DFT results

compound, symmetry, case, experiment, theory, remark, result
Na2Ni(C3H2O3N3)4·6H2O, P-1, -, -, r²SCAN+rVV10, -, density 2.07 g/cm³; energy above competing phases 21 meV/atom; cohesive energy 4.80 eV/atom
Ni5Ga6, Immm, -, -, r²SCAN, -, formation energy -0.37 eV per atom
ZnIn2GeN4, Pmn21, -, -, r²SCAN+rVV10, -, shear modulus 72 GPa; Young's modulus 188 GPa
TbCuTe2, P3m1, -, -, rev-vdW-DF2, -, volume 28.0 Å³ per atom
(10-14) SrGaGe surface, P63/mmc, -, -, RPBE, -, adsorption energy of whole N2 in RPBE -0.11 eV
Zn2Ta2VO8, C2/c, -, -, HSE, -, largest atomic moment 2.21 μB; magnetisation 0.00 T; lead of parallel spins over the best other order -54 meV per magnetic atom
(001) ordered BaMg0.125Zn1.875O3 surface, Fmm2, -, -, r²SCAN, -, surface energy 0.97 J/m²
olivine cadmium orthogermanate, -, atoms: as cut, "band gap 3.15 eV (powder, photoelectrolysis spectra)", G0W0@r²SCAN, -, computed band gap by G0W0 3.25 eV
Mo2Ni3Si, P63/mmc, (10-10) surface, -, r²SCAN, -, surface energy 2.92 J/m²
Hf2V2C3, R-3m, rich: C, -, r²SCAN, -, surface energy of the lowest termination of the easiest face at the C-rich limit 1.83 J/m²; work function of the lowest termination of the easiest face at the C-rich limit 3.99 eV
CsTl4Bi2, Cmmm, -, -, r²SCAN+rVV10, -, volume 36.1 Å³ per atom
ZnGeAsP, I212121, -, -, HSE, -, computed least direct gap 1.74 eV
Fe3Si2O8, P21/c, -, -, r²SCAN, -, largest atomic moment 3.79 μB; magnetisation 0.00 T; lead of parallel spins over the best other order -83 meV per magnetic atom
ZrNb2Te6, C2/m, -, -, rev-vdW-DF2, -, density 7.04 g/cm³; energy above competing phases 39 meV/atom; states at Fermi level 0.71 per eV per atom
(100) magnesium thiochromite surface, Fd-3m, -, -, r²SCAN, -, surface energy 0.81 J/m²
ordered Mg0.5Cd0.5Se, P-4m2, -, -, r²SCAN, -, formation energy -1.11 eV per atom
arsenopyrite-type iridium dinitride, -, interstitial chlorine, -, a hydrogen-like model (on r²SCAN's band mass), a hydrogen-like estimate, "defect's donor level, below the conduction-band bottom 0.07 eV"
(001) WSi surface, P4/nmm, -, -, r²SCAN, -, adsorption energy of F by r2SCAN -1.81 eV
copper germanium sulphide, Imm2, "neutral copper monovacancy, copper-rich environment", -, r²SCAN, -, formation energy 0.50 eV
Ba2Cu2O3, C2/m, -, -, HSE, -, computed least direct gap 3.63 eV
Ca3Al2Ge2, Immm, -, -, r²SCAN, -, mean energy of a set of vacancies 1.63 eV
Tl7AgS8O24F8, Cm, -, -, HSE, -, computed band gap with spin-orbit coupling 5.76 eV; density 4.66 g/cm³; energy above competing phases 6 meV/atom
AgSbTeO2F6, P21/c, -, -, "G0W0@r²SCAN, before the exciton", -, "computed band gap by G0W0, before the exciton 5.08 eV"
As2O2Te, I4/mmm, -, -, r²SCAN+rVV10, -, magnetic moment 0.00 μB per atom
AlSiS, R-3m, -, -, r²SCAN+D4, -, volume 21.4 Å³ per atom
Hg2CdZnS4, I-42m, (102) surface, -, "HSE06, as a correction to r²SCAN+rVV10", -, ionisation energy by HSE06 6.35 eV; electron affinity by HSE06 4.89 eV
Ti5In2O2, Imma, -, -, r²SCAN, -, shear modulus 56 GPa; Young's modulus 145 GPa
CuGaSnS4, I-4, -, -, HSE06+D3, -, volume 21.0 Å³ per atom
(10-1) potassium trivanadate surface, P21/m, -, -, r²SCAN+rVV10, -, surface energy 0.49 J/m²
D8m pentatungsten trisilicide, -, -, "formation enthalpy -195 kJ/mol (tetragonal, 298 K)", r²SCAN, -, formation energy -0.16 eV per atom
LaNi5Si2, Immm, -, -, r²SCAN, -, magnetic moment 0.00 μB per atom
orthorhombic LaInO3, Pnma, -, "volume 13.97 Å³/atom (295 K, diffraction)", SCAN, -, volume 14.0 Å³ per atom